ordered Al₀.₅In₁.₅O₃ (R3) / GGA-PBE (remark: doubtful) / directional harmonic mean hole mass ⟨1/m_h*⟩⁻¹: 2.689 m_e
ordered ScGa₀.₅Al₀.₅O₃ (R3) / LDA / conduction-band effective mass: 2.37 m_e
YAgGe (P-62m) / LDA / calculated band-gap energy: 0.00 eV
SnPbGe₂ (P-4m2), -3% uniaxial strain parallel to [001] / GGA-PBEsol / a: 4.436 Å / c: 6.024 Å / mass per unit volume: 6.600 g/cc / ⟨d_NN⟩: 2.669 Å / distance from germanium to the closest atom in its first coordination shell: 2.657 Å / longest Ge bond length in the first coordination shell: 2.706 Å
β-MoSi2 (P6422) / HSE06 / calculated band-gap energy: 0.57 eV
AgPt2ScO4 (Immm) / GGA-PBE (remark: doubtful: it relaxed to a cell whose proportions differ from the given one's by over 8%) / atomic volume: 12.6 Å³/atom
fluorite HfH₂ (Fm-3m) / PW91 (remark: doubtful: the average over energy may be far from the value at the Fermi level itself, and can even change the other way) / DOS near E_F (about ±0.2 eV): 0.415 states/eV per atom
VTi₂ZrN₄ (P2/m), -1% equibiaxial strain in (010) / GGA-PBE / total magnetic moment per atom: 0.11 μB/atom
Heusler LiAg₂In / GGA-PBE (remark: without LO-TO splitting) / highest phonon wavenumber at q = 0 (without LO–TO splitting): 278 1/cm
Br2Cl3F3 (Cm) / PBE+D3(BJ) / atomic volume: 22.0 Å³/atom
Pb₂ZrNbO₆ (P4/mmm), +3% uniaxial strain parallel to [110] / WC / DOS near E_F (about ±0.2 eV): 0.334 states/eV per atom / uniaxial stress σ (positive in tension): 4.210 GPa
ordered Hf₀.₅Zr₀.₅SnO₄ (P2) / LDA (remark: doubtful) / directional harmonic mean hole mass ⟨1/m_h*⟩⁻¹: 1.957 m_e
Pb₂TiSnO₆ (I4/m), (110)-plane biaxial strain: +1%, cell clamped out of plane / LDA (remark: doubtful) / conduction-band effective mass: 0.33 m_e
ordered ZnIn₀.₅Al₁.₅O₄ (R-3m), at a pressure of 12 GPa / GGA-PBE / directional harmonic mean hole mass ⟨1/m_h*⟩⁻¹: 1.832 m_e
ZnTe (P6₃mc), -1% uniaxial strain parallel to [0001] / Stillinger-Weber (force field) / atomic volume: 28.3 Å³/atom; vs experimental value: unstrained ZnTe (F-43m): volume 28.22 Å³/atom (diffraction)
ZrNbN₂ (P-3m1) / LDA (VWN) / calculated band-gap energy: 0.00 eV
HfSiC₂ (R3m) / r²SCAN (remark: without LO-TO splitting) / highest phonon wavenumber at q = 0 (without LO–TO splitting): 789 1/cm
Ge₂SnN₄ (Pm) / HSE06@PBE / calculated band-gap energy: 2.42 eV
RbBiF₆ (R-3) / LDA / calculated direct gap E_g,dir: 2.703 eV
MoReS₄, two-dimensional (2D) nanosheet, strained +1.6% along both in-plane axes / GGA-PBE / work function Φ: 4.42 eV
ordered Sc₀.₄In₀.₄Ga₀.₂N (R3m), (0001)-plane biaxial strain: +1.5%, cell clamped out of plane / LDA / conduction-band effective mass: 0.45 m_e
fluorite-type CoSi₂ / r²SCAN / DOS near E_F (about ±0.2 eV): 0.330 states/eV per atom / mean Fermi speed: 7.832 10⁵ m/s
ZrVSiGe (Pmm2), +2.4% biaxial strain in the (001) plane, other dimensions held / GGA-PBE / DOS near E_F (about ±0.2 eV): 0.937 states/eV per atom / strain energy E_s: 18.22 meV per atom / half-trace of the in-plane stress tensor (compression negative): 6.943 GPa
BaPbSn₂O₆ (P4/mmm) / vdW-DF-C09 / calculated band-gap energy: 0.84 eV
TiVSi4 (Amm2), +2.4% biaxial strain in the (010) plane, other dimensions held / GGA-PBE / calculated band-gap energy: 0.00 eV
HfCo₂PdSi₄ (Pm), -1.5% equibiaxial strain in (010) / GGA-PBE / DOS near E_F (about ±0.2 eV): 0.476 states/eV per atom / strain energy E_s: 4.562 meV per atom / half-trace of the in-plane stress tensor (compression negative): -3.175 GPa
Sb2Te3 (R-3m), -3% biaxial strain in the (0001) plane / MACE-MPA-0+D3(BJ) (machine-learned potential) (remark: without LO-TO splitting) / highest phonon wavenumber at q = 0 (without LO–TO splitting): 182 1/cm; vs experimental value: unstrained Sb2Te3 (rhombohedral, R-3m): highest zone-centre phonon 165 cm⁻¹ (Raman spectroscopy)
ZrPtNi₂Si₄ (Pm), at a pressure of 8 GPa / GGA-PBEsol / a: 4.688 Å / lattice constant b: 3.616 Å / c: 6.266 Å / mass per unit volume: 8.100 g/cc / ⟨d_NN⟩: 2.345 Å / distance from nickel to the closest atom in its first coordination shell: 2.242 Å
Cs₂PbO₃ (Cmc2₁) / GGA-PBE / atomic volume: 23.6 Å³/atom
HfNbS4, sheet, +2% biaxial strain in its plane / LDA / work function Φ: 5.66 eV
SbB₅P₆ (Cm) / PET-OMAD-S (machine-learned potential) (remark: without LO-TO splitting) / highest phonon wavenumber at q = 0 (without LO–TO splitting): 837 1/cm
cubic KTaO₃ / rVV10 / conduction-band effective mass: 0.41 m_e; vs experimental value: electron mass 0.8 m_e (perovskite, density-of-states, Seebeck coefficient)